Calculated properties

| formula | space group | case | functional | remark | result | experimental value |
|---|---|---|---|---|---|---|
| Cd2Zn3S3Se2 | R3m | - | DFT-PBEsol | doubtful | static dielectric constant 10.2 | - |
| orthorhombic ordered BaSe<sub>0.25</sub>Te<sub>0.75</sub> | Cmmm | - | SCAN | - | hole mass (harmonic mean over directions) 0.434 m_e | - |
| CdZn4O5 | R3m | +3% biaxial strain in the (0001) plane | r2SCAN+rVV10 | - | volume 12.9 Å³/atom | - |
| tetragonal SiSe<sub>2</sub> | I-42d | at 6 gigapascals | PET-OMAD-S (machine-learned potential) | without LO-TO splitting | highest zone-center phonon 455 cm-1 | SiSe2 (bulk chain structure of edge-sharing tetrahedra, Ibam) at ambient pressure: highest zone-centre phonon = 515 cm⁻¹ (Raman) |
| monoclinic KRbLaYTe<sub>2</sub>S<sub>2</sub> | P2/m | - | DFT-PBEsol | - | transverse speed of sound in a polycrystal 2.164 km/s; elastic Debye temperature 223.5 K | - |
| tetragonal Pt<sub>3</sub>Zn | I4/mmm | lattice fixed to that of Ir<sub>3</sub>Zn | DFT-r2SCAN | - | density of states within about 0.2 eV of the Fermi level 1.008 states/eV per atom; mean Fermi velocity 3.018 10⁵ m/s; Drude plasma energy (mean over directions) 4.973 eV; Drude plasma energy (in the basal plane) 5.086 eV; resistivity times mean free path, ρλ (mean over directions) 8.784 10⁻¹⁶ Ω m²; resistivity times mean free path, ρλ (in the basal plane) 7.630 10⁻¹⁶ Ω m² | - |
| orthorhombic Sn<sub>2</sub>Pb<sub>3</sub>Si<sub>3</sub> | Amm2 | - | r2SCAN+SOC | - | density of states within about 0.4 eV of the Fermi level 0.164 states/eV per atom | - |
| orthorhombic W<sub>3</sub>Zn<sub>2</sub>CdMg<sub>6</sub> | Fmmm | - | PET-OMAD-S (machine-learned potential) | - | volume 16.9 Å³/atom | - |
| tetragonal NbMoN | P4/nmm | - | DFT-r2SCAN | - | volume 12.4 Å³/atom | - |
| Y2Ga2AlSb5 | R3m | - | LC-ωPBE | - | theoretical band gap 5.14 eV | - |
| As2Se3 | C2/m | - | rVV10 | without LO-TO splitting | highest zone-center phonon 227 cm-1 | - |
| monoclinic MgCdHgS<sub>3</sub> | Cm | - | PET-MAD-S 1.6+D3(BJ) (machine-learned potential) | without LO-TO splitting | highest zone-center phonon 355 cm-1 | - |
| tetragonal Zn<sub>3</sub>MoN<sub>4</sub> | I-42m | - | DFT-HSE06 | - | formation energy -0.21 eV/atom | - |
| HfZrNbN3 | P-6m2 | - | PET-MAD-S 1.6 (machine-learned potential) | - | elastic constant C44 158.8 GPa; Poisson's ratio (Hill average) 0.201; longitudinal speed of sound in a polycrystal 6.947 km/s; transverse speed of sound in a polycrystal 4.250 km/s; elastic Debye temperature 621.2 K | - |
| rhombohedral SnP | R3m | - | r2SCAN+D3(BJ) | - | density of states within about 0.2 eV of the Fermi level 0.039 states/eV per atom | - |
| monoclinic BaSrIn<sub>4</sub>O<sub>8</sub> | Pm | - | DFT-r2SCAN | - | mean distance from Ba to its 7 nearest neighbours 2.745 Å; mean distance from Sr to its 7 nearest neighbours 2.710 Å | - |
| hexagonal Ta<sub>4</sub>ZnC<sub>2</sub>S | P-6m2 | - | SG4 | - | theoretical band gap 0.00 eV | - |
| tetragonal TiAu<sub>2</sub> | I4/mmm | - | PBEsol+DMFT | - | largest lasting moment of a d shell in the paramagnet 0.409 μB; largest instantaneous moment of a d shell 1.687 μB; mass enhancement of the quasiparticles 1.476 | - |
| Y2RuSi | Amm2 | - | DFT-HSE06 | - | volume 21.7 Å³/atom | - |
| rhombohedral CsBrF<sub>6</sub> | R-3m | lattice fixed to that of CsClF<sub>6</sub> | DD-RSH-CAM | - | theoretical band gap 7.50 eV | - |
| Cu7Te | Fm-3m | - | optB88-vdW | - | formation energy 0.19 eV/atom | - |
| rhombohedral Pb<sub>4</sub>CdSTe<sub>4</sub> | R3m | - | PET-OMat-S (machine-learned potential) | without LO-TO splitting | highest zone-center phonon 181 cm-1 | - |
| rhombohedral KTlO<sub>2</sub> | R3m | - | DFT-PBEsol | - | volume 15.8 Å³/atom | - |
| trigonal ZrSnSeTe<sub>3</sub> | P3m1 | - | DFT-HSE06 | - | density of states within about 0.2 eV of the Fermi level 0.363 states/eV per atom | - |